GGA-PBEsol gives CuAgBi in P6_3mc (lattice fixed to that of CuInBi) (remark: without LO-TO splitting) a highest-frequency Γ mode without LO–TO splitting of 171 1/cm.
GGA-PBEsol gives InAl3Sb2As2 in Amm2 (remark: without LO-TO splitting) a highest-frequency Γ mode without LO–TO splitting of 338 1/cm.
LDA predicts that AgSn2 in Fm-3m (lattice fixed to that of CuSn2) (remark: without LO-TO splitting) has a highest-frequency Γ mode without LO–TO splitting of 164 1/cm.
HSE gives La3CoSn in Pm-3m (+1.6% biaxial strain in the (111) plane) (remark: without LO-TO splitting) a highest-frequency Γ mode without LO–TO splitting of 122 1/cm.
r²SCAN gives NaCdPO4 in I-4 (remark: without LO-TO splitting) a highest-frequency Γ mode without LO–TO splitting of 1017 1/cm.
r²SCAN+D3(BJ) gives rhombohedral WS2 (uniaxial [11-20] strain of -0.5%) (remark: without LO-TO splitting) a highest-frequency Γ mode without LO–TO splitting of 439 1/cm. As measured, unstrained WS2 (P63/mmc) has a highest zone-centre phonon of 438.3 cm⁻¹ (powder, 300 K, infrared reflectance).
GGA-PBEsol gives FeCo2Pb in Fm-3m (lattice fixed to that of FeCo2Ge) (remark: without LO-TO splitting) a highest-frequency Γ mode without LO–TO splitting of 287 1/cm.
MACE-MPA-0 (machine-learned potential) gives MnPt8 in I4/mmm (+2.25% shear deformation between [100] and [001]) (remark: without LO-TO splitting) a highest-frequency Γ mode without LO–TO splitting of 200 1/cm.
HSE gives MgGaAlO4 in Imma (remark: without LO-TO splitting) a highest-frequency Γ mode without LO–TO splitting of 739 1/cm.
HSE predicts that PdIrGeSi in P4mm (remark: without LO-TO splitting) has a highest-frequency Γ mode without LO–TO splitting of 380 1/cm.
PET-OMAD-S (machine-learned potential) gives PbSi7C8 in F-43m (remark: without LO-TO splitting) a highest-frequency Γ mode without LO–TO splitting of 815 1/cm.
r²SCAN gives MgAg2SiTe4 in I-42m (-1% biaxial strain in the (100) plane) (remark: without LO-TO splitting) a highest-frequency Γ mode without LO–TO splitting of 351 1/cm.
r²SCAN predicts that SrInAs in P3m1 (remark: without LO-TO splitting) has a highest-frequency Γ mode without LO–TO splitting of 169 1/cm.
rVV10 gives GeBi4Te7 in P-3m1 (+4.5% shear deformation between [1-100] and [0001]) (remark: without LO-TO splitting) a highest-frequency Γ mode without LO–TO splitting of 140 1/cm.
r²SCAN+D3(BJ) predicts that TiPt2S2Se4 in Cm (on the lattice of ZrPt2S2Se4) (remark: without LO-TO splitting) has a highest-frequency Γ mode without LO–TO splitting of 382 1/cm.
HSE gives NbVFe in Imma ((010) in-plane biaxial strain of -2.4%) (remark: without LO-TO splitting) a highest-frequency Γ mode without LO–TO splitting of 444 1/cm.
r²SCAN predicts that Ra2YAsO6 in Fm-3m (remark: without LO-TO splitting) has a highest-frequency Γ mode without LO–TO splitting of 694 1/cm.
GGA-PBEsol gives SrYAl4 in F-43m ((110) in-plane biaxial strain of +1%) (remark: without LO-TO splitting) a highest-frequency Γ mode without LO–TO splitting of 346 1/cm.
LDA gives CdIn2Te2Se2 in C2 (remark: without LO-TO splitting) a highest-frequency Γ mode without LO–TO splitting of 203 1/cm.
GGA-PBEsol gives Hf2Si in I4/mcm ((001) in-plane biaxial strain of -1.2%) (remark: without LO-TO splitting) a highest-frequency Γ mode without LO–TO splitting of 359 1/cm.
r²SCAN gives Nb3B4 in Immm (-0.8% biaxial strain in the (100) plane) (remark: without LO-TO splitting) a highest-frequency Γ mode without LO–TO splitting of 774 1/cm.
r²SCAN gives TiTaSb in I4/mmm (remark: without LO-TO splitting) a highest-frequency Γ mode without LO–TO splitting of 246 1/cm.
GGA-PBEsol predicts that Au3Sn in Pmmn (remark: without LO-TO splitting) has a highest-frequency Γ mode without LO–TO splitting of 136 1/cm.
HSE gives Ag3Si2 in R-3m (remark: without LO-TO splitting) a highest-frequency Γ mode without LO–TO splitting of 261 1/cm.